Computed values

TM gives YTiS (P4/nmm) a magnetic moment of 0.21 μB per atom.

B1WC predicts that orthorhombic Al₃InN₄ (Amm2, #38) (uniaxial [100] strain of -0.8%) has a calculated band gap of 3.09 eV.

r2SCAN gives CsIF6 (R-3) (-2% biaxial strain in the (10-10) plane) a lattice constant c of 8.041 Å, a density of 4.225 g/cm³, a mean distance to the nearest neighbour of 2.132 Å, a shortest distance from F to its first shell of neighbours of 1.996 Å, a longest distance from F to its first shell of neighbours of 1.998 Å and a strain normal to the (10-10) plane of 1.025 %.

PBEsol+U gives tetragonal CdMg₂Se₄Zn (I4̄2m, #121) a calculated band gap of 1.65 eV.

MACE-MPA-0 (machine-learned potential) gives NbCuAl (P4/nmm) a shear modulus (Hill average) of 31.86 GPa, a Young's modulus (Hill average) of 87.71 GPa, an elastic constant C11 of 138.9 GPa, an elastic constant C12 of 127.1 GPa, an elastic constant C13 of 77.59 GPa and an elastic constant C33 of 224.4 GPa.

MACE-MPA-0 (machine-learned potential) gives rhombohedral BaLaO₆SrTa (R3, #146) a volume of 16.2 Å³ per atom.

HSE12 predicts that CdMg3Se2STe (Cm) has a calculated band gap of 2.77 eV.

LDA gives orthorhombic Ga₅Sb₃Se₃ (Pmm2, #25) (fixed Al₅Sb₃Se₃ cell) (remark: doubtful: the gap is so narrow that the bands may be crossed or inverted) a calculated smallest direct gap of 0.051 eV.

r2SCAN+rVV10 predicts that trigonal S₂Se₄Sn₃ (P3̄m1, #164) ((0001) biaxial strain, ε = +3%) has a calculated smallest direct gap of 0.929 eV.

PBEsol gives tetragonal Ag₂BC₂ (I4/mmm, #139) a calculated band gap of 0.00 eV.

PBEsol predicts that tetragonal Ba₂FHI₂ (P4̄m2, #115) has a volume of 27.5 Å³ per atom.

LDA predicts that tetragonal GaMoNbSc (P4mm, #99) has a formation energy of -0.30 eV per atom.

PET-OMAD-S (machine-learned potential) gives tetragonal CuO (P4₂/mmc, #131) a volume of 10.7 Å³ per atom. Measurements on CuO (C2/c) find a volume of 10.13 Å³/atom (diffraction).

TM predicts that monoclinic Bi₃Cs₄N₄Sb (Cm, #8) (remark: doubtful: it includes the strain energy of another functional's geometry) has an energy of mixing from CsBiN and CsSbN in the C2/m structure of -0.572 meV/atom.

PBEsol gives α-GeTe (uniaxial [11̄00] strain of -0.5%) a calculated band gap of 0.34 eV. Experimentally, unstrained GeTe (distorted rock salt, R3m) has a band gap of 0.6 eV.

vdW-DF predicts that rhombohedral InSSeTi (R3m, #160) has a density of states within about 0.2 eV of the Fermi level of 0.584 states/eV per atom and a mean Fermi velocity of 3.772 10⁵ m/s.